Calculated properties

formula & symmetry & functional & remark & result & expt. \\
\hline
Ga7Sb2As5 & R3m & PBE & - & density ρ 5.133 g/cm3; average nearest-neighbor distance ⟨d$_{NN}$⟩ 2.514 Å; a-axis lattice constant 4.166 Å; length of lattice vector c 71.42 Å; mean bond length between the Sb site and its 4 nearest neighbours 2.628 Å & - \\
CoF2 & P42/mnm & PBE & not the ground state & density ρ 4.486 g/cm3; average nearest-neighbor distance ⟨d$_{NN}$⟩ 2.022 Å; a-axis lattice constant 4.709 Å; length of lattice vector c 3.236 Å; mean bond length between the Co site and its 6 nearest neighbours 2.061 Å & density 4.46 g/cm³ (298 K), a = 4.695, c = 3.18 Å (diffraction) \\
indium monotelluride & P6$_3$/mmc, No. 194 & PBE+D3(BJ) & - & density ρ 5.749 g/cm3; average nearest-neighbor distance ⟨d$_{NN}$⟩ 2.814 Å; a-axis lattice constant 4.297 Å; length of lattice vector c 17.52 Å; mean bond length between the Te site and its 3 nearest neighbours 2.850 Å & InTe (I4/mcm): density 6.29 g/cm³ (298 K) \\
B$_2$NAs & P$\bar{3}$m1, No. 164 & rev-vdW-DF2 & - & density ρ 4.726 g/cm3; average nearest-neighbor distance ⟨d$_{NN}$⟩ 1.991 Å; a-axis lattice constant 2.599 Å; length of lattice vector c 6.638 Å; mean bond length between the As site and its 6 nearest neighbours 2.599 Å & - \\